Calculated properties

Ba1 Ir1 Pb1 [P4/nmm, no. 129], at 8 GPa
functional: r2SCAN+SOC
atomic volume: 25.6 Å³ per atom

Cd3 Mg1 O6 Zn2 [Cm, no. 8]
functional: DFT (PBEsol)
atomic volume: 13.9 Å³ per atom

molybdenum diphosphide (MoP2) [C2/m, no. 12]
functional: DFT-LDA
atomic volume: 14.2 Å³ per atom

Pb1 Se2 Zn1 [P4/mmm, no. 123]
functional: DFT (PBEsol)
atomic volume: 21.7 Å³ per atom

Ge1 O4 U1 [I4_1/amd, no. 141]
functional: SevenNet-l3i5 (machine-learned potential)
atomic volume: 13.9 Å³ per atom
experimental value: Ge1 O4 U1 (I41/a): volume = 12.09 Å³/atom (diffraction)

Co1 Cu1 Ni1 Zr1 [Pmmm, no. 47]
functional: HSEsol
atomic volume: 12.6 Å³ per atom

Hf4Mo [R-3m]
functional: DFT (PBEsol)
atomic volume: 20.0 Å³ per atom

ordered Cu2ZnSi0.5Ge0.5S4 [C2, no. 5]
functional: MACE-MPA-0 (machine-learned potential)
atomic volume: 18.8 Å³ per atom

Hf2Sn3S2Se8 [P3m1], +3% biaxial strain in the (0001) plane
functional: r2SCAN+D3(BJ)
atomic volume: 26.2 Å³ per atom

As3 B2 In2 P1 [Cm, no. 8]
functional: PET-OMat-S (machine-learned potential)
atomic volume: 20.1 Å³ per atom

Mo13 Nb3 [Amm2, no. 38]
functional: HISS
atomic volume: 15.7 Å³ per atom

Al3 Hf4 [P6/mmm, no. 191], (0001) in-plane biaxial strain of +1.5%
functional: r2SCAN meta-GGA
atomic volume: 19.4 Å³ per atom

Pb1 S4 Te2 Zn5 [R3, no. 146]
functional: SevenNet-l3i5 (machine-learned potential)
atomic volume: 25.4 Å³ per atom

tantalum(IV) telluride (TaTe2) [Fmm2, no. 42]
functional: r2SCAN+D3(BJ)-ATM
atomic volume: 27.9 Å³ per atom
experimental value: TaTe2 (C2/m): volume = 26.32 Å³/atom (diffraction)

C8H10S4 [P2_1, no. 4]
functional: r2SCAN+D3(BJ)
atomic volume: 11.3 Å³ per atom

Co1 Fe5 Ni1 [R3m, no. 160], (10-10) in-plane biaxial strain of +4.5%
functional: MACE-MPA-0 (machine-learned potential)
remark: doubtful: the cells may differ in a second way, such as a distortion that only some of them made, so their differences needn't come from the stated change
atomic volume: 11.6 Å³ per atom

Mn7Sn [Fm-3m]
functional: PET-OMat-S (machine-learned potential)
atomic volume: 13.0 Å³ per atom

Ir5 P5 Ta4 [I-4, no. 82], at 2 GPa
functional: MACE-MPA-0 (machine-learned potential)
atomic volume: 17.7 Å³ per atom

Co1 La1 Ru1 Si2 [I-4m2, no. 119]
functional: r2SCAN meta-GGA
atomic volume: 17.0 Å³ per atom

C5H3I2N [Fmm2, no. 42], at 2 GPa
functional: HSE06+D3
atomic volume: 14.6 Å³ per atom
experimental value: C5H3I2N (Fmm2) at ambient pressure: volume = 16.30 Å³/atom (148 K, diffraction)

Mg2 Mn1 Se3 [Imm2, no. 44]
functional: DFT-LDA
atomic volume: 24.6 Å³ per atom

Mo3 S6 Sn1 Te2 [P3m1, no. 156]
functional: rev-vdW-DF2
atomic volume: 20.7 Å³ per atom

Hf1 Ir3 [Pm-3m, no. 221]
functional: DFT-LDA
atomic volume: 14.8 Å³ per atom
experimental value: volume = 15.23 Å³/atom (diffraction)

ordered Ga0.625Al0.375As [R3m, no. 160], +1% uniaxial strain parallel to [11-20]
functional: PET-MAD-S 1.6 (machine-learned potential)
atomic volume: 23.0 Å³ per atom